IrNbTaHf in F-43m
functional: optB88-vdW
remark: without LO-TO splitting
highest Γ-point phonon frequency: 204 cm^-1

Ag4H3F in I4/mmm
functional: r²SCAN
lowest optical-branch frequency at the BZ center (negative for an imaginary mode): -451.5 cm^-1

MoWTaAg in Pm
functional: PBEsol
average volume per atom: 16.3 A^3/atom

BiRb2CsF6 in R3, (0001)-plane biaxial strain: +0.5%
functional: r²SCAN
(0001) out-of-plane strain: -0.838 %

Sc2AsS in P63/mmc
functional: PET-OMat-S (machine-learned potential)
remark: without LO-TO splitting
highest Γ-point phonon frequency: 274 cm^-1

Ta2NbMoP4 in Pmm2
functional: PBEsol
electronic DOS in a window of about ±0.2 eV centered on the Fermi energy: 0.357 states/eV per atom
GH: 134.7 GPa
aggregate Young's modulus Y (VRH): 334.4 GPa
Voigt-Reuss-Hill Poisson ratio ν_VRH: 0.242
aggregate compressional wave velocity VP: 6.540 km s⁻¹
transverse elastic wave velocity in the polycrystal: 3.817 km s⁻¹

GaSrB2O6 in R-3
functional: HSE06
remark: without LO-TO splitting
highest Γ-point phonon frequency: 1255 cm^-1

Mg3BeSTe3 in R3m
functional: PBEsol
εs: 8.5

ZrWB4 in Immm
functional: PET-OMat-S (machine-learned potential)
compression modulus: 256 GPa

Ti2Ge in I4/mcm, using the Hf2Ge cell parameters
functional: r²SCAN
lowest optical-branch frequency at the BZ center (negative for an imaginary mode): 84.75 cm^-1

AuTa in P4/nmm
functional: PBEsol
remark: without LO-TO splitting
highest Γ-point phonon frequency: 183 cm^-1

Al4Ru5Nb in P4/mmm
functional: PET-OMat-S (machine-learned potential)
stiffness matrix element C44: 100.8 GPa
Voigt-Reuss-Hill Poisson ratio ν_VRH: 0.286
aggregate compressional wave velocity VP: 6.339 km s⁻¹
transverse elastic wave velocity in the polycrystal: 3.470 km s⁻¹
Debye temperature derived from elastic moduli: 476.4 K

In4Ba3O9 in R32
functional: PBEsol+D3
CBM effective mass: 0.26 m_0

ordered Ga1.5Al0.5NAs in Cm
functional: HSE06
heat of formation: -0.24 eV per atom

In2Ga3P3As2 in R3m, +1% biaxial strain in the (11-20) plane
functional: MACE-MPA-0+D3(BJ) (machine-learned potential)
average volume per atom: 23.8 A^3/atom

geikielite (magnesium titanate) in R-3
functional: LDA
remark: doubtful: it includes the strain energy of another functional's geometry
heat of formation: -3.33 eV per atom
experiment: formation enthalpy = -1570 kJ/mol (298 K, Kubaschewski's thermochemical tables)

ordered Ta0.5Nb1.5CAs in P3m1, using the TaNb3C2P2 cell parameters
functional: r2SCAN+SOC
electronic DOS in a window of about ±0.2 eV centered on the Fermi energy: 0.292 states/eV per atom

Pb5SrTe6 in C2/m
functional: HSE06
computed lowest direct band-gap energy E_dir: 1.534 eV
hole conductivity effective mass (directional harmonic mean): 0.214 m_0

AgPt4Sr in F-43m
functional: HISS
average volume per atom: 18.4 A^3/atom

Zr2HfO6 in Cm
functional: PBEsol
average volume per atom: 13.5 A^3/atom

Al2ScSi2 in P-3m1
functional: LDA
heat of formation: -0.34 eV per atom

Ca2MoO5 in C2
functional: HSE06
computed bandgap energy: 4.55 eV

Ni2SrSi2 in I4/mmm, (001)-plane biaxial strain: -2.4%
functional: PBEsol
average volume per atom: 15.8 A^3/atom

tetragonal lanthanum niobate, (001)-plane biaxial strain: +0.8%
functional: HISS
computed lowest direct band-gap energy E_dir: 6.763 eV
strain energy Es: 1.482 meV atom⁻¹
average in-plane normal stress (+ tensile, − compressive): 2.094 GPa
experiment: unstrained LaNbO4 (monoclinic fergusonite, C2/c): band gap = 4.35 eV (powder, UV-vis diffuse reflectance)